DFT results

According to HSE06@PBE, ordered ZnS$_{0.5}$Se$_{0.5}$ in Cm (+1.8% [001]/[010] shear strain) has a calculated lowest direct bandgap of 2.761 eV.
According to HSE06, CuAu-I ordered InGaAs2 in P-4m2 has a calculated lowest direct bandgap of 0.725 eV. In experiments on Ga0.5In0.5As (alloy, F-43m), the band gap is 0.75 eV.
According to HSE06@PBE, hexagonal LaCl3 in P63/m has a calculated lowest direct bandgap of 6.744 eV. Measurements on LaCl3 (P63/m) find an optical gap of 6.53 eV (10 K, luminescence excitation spectrum).
At the HSE06@PBE level, zinc-blende germanium carbide in F$\bar{4}$3m (ε$_{biax}$ = -2.25% in the (110) plane, all other strains zero) shows a calculated lowest direct bandgap of 4.964 eV.
According to HSE06@PBE, Te$_{2}$MoO$_{9}$ in P$\bar{3}$m1 (P = 9 GPa) has a calculated lowest direct bandgap of 2.948 eV.
According to HSE06@PBE, In$_{2}$AlAs$_{3}$ in I$\bar{4}$m2 (-3.6% (110) biaxial strain) has a calculated lowest direct bandgap of 0.775 eV.
At the HSE06@PBE level, B$_{4}$N$_{3}$P in R$\bar{3}$m (+4.5% [1$\bar{1}$00]/[11$\bar{2}$0] shear strain) shows a calculated lowest direct bandgap of 3.820 eV.
According to revTPSS, CsAgH$_{2}$ in R$\bar{3}$m has a calculated lowest direct bandgap of 0.509 eV.
At the r2SCAN level, MgH$_{2}$TeO$_{5}$ in C2/c shows a calculated lowest direct bandgap of 3.217 eV.
According to PBEsol, ordered Sc$_{0.5}$In$_{0.5}$N in C2/m has a calculated lowest direct bandgap of 1.187 eV.
At the HSE06 level, cubic STO shows a calculated lowest direct bandgap of 3.673 eV. In the lab, it shows a smallest direct gap of 3.77 eV (cubic perovskite, single crystal, 300 K, spectroscopic ellipsometry).
At the r2SCAN level, KTlAl$_{2}$H$_{8}$ in Cmmm shows a calculated lowest direct bandgap of 2.914 eV.
At the PBE level, ZnTe (zinc telluride) shows a calculated lowest direct bandgap of 1.073 eV. Measurements on it find a band gap of 2.2 eV (cubic, 298 K).
At the HSE06@PBE level, K2PtH4 in I4/mmm (-1.6% uniaxial strain along [100]) shows a calculated lowest direct bandgap of 3.852 eV.
At the PW91 level, fluorite cadmium fluoride in Fm$\bar{3}$m (+1% (111) biaxial strain) shows a calculated lowest direct bandgap of 3.350 eV. Measurements on unstrained CdF2 (Fm-3m) find a smallest direct gap of 8.4 eV.
At the PBE0 level, Ge$_{2}$SiN$_{4}$ in P2$_{1}$/m shows a calculated lowest direct bandgap of 4.873 eV.
At the HSE06@PBE level, RbNa$_{5}$S$_{6}$ in Amm2 shows a calculated lowest direct bandgap of 2.845 eV.
At the BLYP level, Ca$_{2}$PbO$_{4}$ (calcium plumbate) in Pbam shows a calculated lowest direct bandgap of 1.800 eV.
According to rev-vdW-DF2, ordered GeS$_{0.25}$Se$_{0.75}$ in P2$_{1}$ (uniaxially strained by -1.2% along [010]) has a calculated lowest direct bandgap of 0.958 eV.
According to r²SCAN+D4, ordered GaSe$_{0.5}$S$_{0.5}$ in P6$_{3}$mc (ε$_{biax}$ = -1.5% in the (0001) plane, all other strains zero) has a calculated lowest direct bandgap of 2.121 eV.
At the HSE06@PBE level, MgZn$_{5}$O$_{6}$ in P$\bar{4}$m2 shows a calculated lowest direct bandgap of 2.641 eV.
According to rev-vdW-DF2, Sn3ZnO4 in R3m (at 2 GPa) has a calculated lowest direct bandgap of 1.561 eV.
According to PBE, K$_{3}$AuH$_{4}$O$_{4}$ in Imm2 has a calculated lowest direct bandgap of 0.346 eV.
According to HSE06@PBE, monoclinic aluminum niobate has a calculated lowest direct bandgap of 5.940 eV.
According to HSE06@PBE, CsLiClI in R3m has a calculated lowest direct bandgap of 4.545 eV.
According to revPBE, alpha-PbO2-type SnO2 in Pbcn has a calculated lowest direct bandgap of 0.465 eV. Experimentally, SnO2 (Pbcn) has a band gap of 3.74 eV (film, optical transmission).
According to mBJ, H$_{2}$CdTiO$_{4}$ in Pm has a calculated lowest direct bandgap of 3.568 eV.
According to AM05, InVC$_{2}$ in R3m has a calculated lowest direct bandgap of 1.206 eV.
According to vdW-DF-cx, Cd$_{3}$SeTe$_{2}$ in P3m1 has a calculated lowest direct bandgap of 0.416 eV.
According to HSE06, cubic PbTiO3 in Pm-3m has a calculated lowest direct bandgap of 2.707 eV.
According to HSE06@PBE, Al$_{5}$InWO$_{12}$ in P1 (-0.5% (001) biaxial strain) has a calculated lowest direct bandgap of 4.816 eV.
According to optB88-vdW, Cu$_{2}$O (copper(I) oxide) in Pn$\bar{3}$m has a calculated lowest direct bandgap of 0.506 eV. In experiments on Cu2O (Pn-3m), the band gap is 2.0 eV (bulk).